compound  symmetry  system  measured  functional  remark  ω_max(Γ) [1/cm]
Cu2IrHg  P4/mmm  on the lattice of Cu2IrZn  -  GGA-PBEsol  without LO-TO splitting  273
BaLaAgS3  Cmcm  +3% uniaxial strain along [001]  -  MACE-MPA-0 (machine-learned potential)  without LO-TO splitting  252
SrTa2Si2C  P4/mmm  -  -  SOGGA11  without LO-TO splitting  627
θ-dinickel silicide  -  -  -  PET-OMat-S (machine-learned potential)  without LO-TO splitting  400
Sn2Sc2Te5  P-3m1  -  -  DFT-LDA  without LO-TO splitting  235
Cu8PdPt  P4/m  on the lattice of Ir8PdPt  -  GGA-PBEsol  without LO-TO splitting  156
In2Al3Sb4As  R3m  -  -  GGA-PBEsol  without LO-TO splitting  348
Nb2TiSnS8  P-1  +3% uniaxial strain along [001], other dimensions held  -  rVV10  without LO-TO splitting  319
tin(IV) sulfide  Pbcn  -  SnS2 (P-3m1): highest zone-centre phonon 339 cm⁻¹ (single crystal, room-temperature far-infrared reflectivity)  r2SCAN meta-GGA  without LO-TO splitting  348
tellurium  P3121  -  highest zone-centre phonon 141.1 cm⁻¹ (hexagonal (trigonal) tellurium, Raman)  HSE06 hybrid DFT  without LO-TO splitting  158
2H-niobium disulphide  P63/mmc  -1.2% biaxial strain in the (0001) plane  unstrained NbS2 (3-layer polytype, R3m): highest zone-centre phonon 450 cm⁻¹ (Raman spectroscopy)  HSE06+D3(BJ)  without LO-TO splitting  453
VFePtPd  I-4m2  -  -  GGA-PBEsol  doubtful; without LO-TO splitting  214
zinc-blende cobalt mononitride  -  -  -  GGA-PBEsol  without LO-TO splitting  644
LaNiAl2  Cmcm  -  -  GGA-PBEsol  without LO-TO splitting  354
HfW3Se7Te  P3m1  -  -  rVV10  without LO-TO splitting  274
potassium metagallate  P-3m1  -  -  PET-MAD-S 1.6 (machine-learned potential)  without LO-TO splitting  563
CdPb2Se3  P-3m1  on the lattice of MgPb2Se3  -  GGA-PBEsol  without LO-TO splitting  158
Zn2MgAl2  I4/mmm  -  -  HSE06 hybrid DFT  without LO-TO splitting  320
half-Heusler TaRhSn  -  -  -  r2SCAN meta-GGA  without LO-TO splitting  223
CrNi2  P63/mmc  on the lattice of CrRh2  -  SevenNet-l3i5 (machine-learned potential)  without LO-TO splitting  330
CsHgF  P4/nmm  -  -  r2SCAN meta-GGA  without LO-TO splitting  156
RbHgGaF6  P312  -  -  N12  without LO-TO splitting  500
TaSnSe2  P-6m2  -  -  rev-vdW-DF2  without LO-TO splitting  274
TaCrIr10  C2/m  -  -  r2SCAN meta-GGA  without LO-TO splitting  238